{"compound": "huntite-type PrFe₃(BO₃)₄", "method": "r2SCAN+U", "remark": "4f moments left out", "largest atomic magnetic moment [μB]": 4.03, "net magnetization [T]": 0.00, "energy of the lowest non-ferromagnetic order relative to the ferromagnetic state [meV per magnetic atom]": -19}
{"compound": "Pd₅S₂ (palladium sulfide)", "space_group": "C2/c", "method": "a learned potential, on slabs that it relaxed and DFT didn't", "mean surface energy γ of the equilibrium morphology (slabs relaxed by ML force field, not by DFT) [J/m^2]": 1.16, "surface area share of the dominant form in the equilibrium morphology (slabs relaxed by ML potential, not DFT) [%]": 14, "equilibrium crystal shape (ECS) flatness (slabs relaxed by ML potential, not DFT)": 1.007, "elongation of the Wulff polyhedron based on surface slabs relaxed by a machine-learned force field instead of DFT": 1.19, "equilibrium morphology sphericity (slabs optimised by ML potential, not by DFT)": 0.96}
{"compound": "Y5In2O2", "space_group": "Imma", "method": "r²SCAN", "shear elastic modulus [GPa]": 35, "modulus of elasticity [GPa]": 91}
{"compound": "YPdGe (yttrium palladium germanide)", "space_group": "Imm2", "method": "r²SCAN", "cell volume per atom [Å^3/atom]": 19}
{"compound": "Cd2 O1 Se1", "space_group": "I-42d", "system": "hydrogen interstitial", "method": "the study of a defect (r2SCAN, against HSE06's band edges)", "mid-gap defect formation energy in the most favourable chemical-potential limit [eV]": -0.19}
{"compound": "intermetallic WRh₃", "space_group": "P6₃/mmc", "method": "r²SCAN", "bulk modulus B0 [GPa]": 313}
{"compound": "Ir₂SnSb (iridium tin antimonide)", "space_group": "P-6m2", "system": "(10-10) slab", "method": "r2SCAN+rVV10", "E_surf [J/m^2]": 1.5}
{"compound": "K2BeGeTe4", "space_group": "I-42m", "method": "r2SCAN+rVV10", "theoretical band gap [eV]": 0.7}
{"compound": "Rb₂Sn₃O₇ (rubidium tin oxide)", "space_group": "Pnma", "method": "G₀W₀@r2SCAN", "offset of the lowest direct bandgap above the fundamental bandgap in one-shot GW before excitonic corrections [eV]": 0.00}
{"compound": "spinel cadmium indium selenide(210) surface", "method": "r2SCAN+rVV10", "E_surf [J/m^2]": 0.6}
{"compound": "Cd1 Ge2 Mg1 P4", "space_group": "I-4", "method": "r2SCAN+rVV10", "E_form [eV/atom]": -0.3}
{"compound": "Ba1 Be1 O4 Si1(10-10) surface", "space_group": "P6₃", "method": "r²SCAN", "valence band maximum below the vacuum level [eV]": 4.8}
{"compound": "Au9 N1 O11 Si2", "space_group": "P1", "method": "r²SCAN", "ρ [g/cm3]": 9.63, "energy relative to the most stable decomposition products [meV atom⁻¹]": 242, "cohesive energy Ec [eV/atom]": 3.93}
{"compound": "Zn₂TaN₃ (zinc tantalum nitride)", "space_group": "Cmc2₁", "system": "neutral nitrogen monovacancy", "method": "r²SCAN", "vacancy-induced change in total magnetic moment [μB]": 1}
{"compound": "YbAl₃(BO₃)₄ (YbAB)", "space_group": "R32", "observed": "volume 8.88 Å³/atom (diffraction)", "method": "r²SCAN", "cell volume per atom [Å^3/atom]": 9}
{"compound": "BaRh₂Ge₂ (barium rhodium germanide)", "space_group": "I4/mmm", "method": "r²SCAN", "ρ [g/cm3]": 7.58, "energy relative to the most stable decomposition products [meV atom⁻¹]": -102, "cohesive energy Ec [eV/atom]": 4.96, "electronic DOS g(EF) [per eV per atom]": 0.22}
{"compound": "Y₂(SO₄)₃ (yttrium sulphate)", "space_group": "R-3c", "method": "an optimally tuned hybrid (PBE-based)", "optimally tuned αSR [%]": 41.6, "spread of the WF selected for tuning [Å²]": 2.95}
{"compound": "fluorite-type copper dialuminide", "method": "GGA-PBEsol", "magnetic moment per atom [μB/atom]": 0.0}
{"compound": "intermetallic MgCu₃", "space_group": "Pmmn", "method": "r²SCAN", "ρ [g/cm3]": 6.87, "energy relative to the most stable decomposition products [meV atom⁻¹]": 56, "cohesive energy Ec [eV/atom]": 3.39, "electronic DOS g(EF) [per eV per atom]": 0.27}
{"compound": "intermetallic MnZn₁₅", "space_group": "P-6m2", "method": "r²SCAN", "E_form [eV/atom]": 0.0}
{"compound": "LaTa2N4", "space_group": "Cmcm", "method": "r²SCAN", "ρ [g/cm3]": 10.62, "cohesive energy Ec [eV/atom]": 7.04, "electronic DOS g(EF) [per eV per atom]": 0.185}
{"compound": "HfTe₃ (hafnium tritelluride)", "space_group": "P2₁/m", "system": "compare: mixture", "method": "GGA-PBEsol", "GGA-PBEsol atomic volume [Å^3/atom]": 27.94, "energy of formation ΔEf (GGA-PBEsol) [eV/atom]": -0.636}
{"compound": "intermetallic Ta₂MoBe₂", "space_group": "P4/mbm", "method": "r²SCAN", "cell volume per atom [Å^3/atom]": 13}
{"compound": "KYS2", "space_group": "R-3m", "observed": "KYS2 (R-3m): band gap 4.01 eV (doped, band edge in photoluminescence excitation)", "method": "HSE", "theoretical band gap [eV]": 3.3}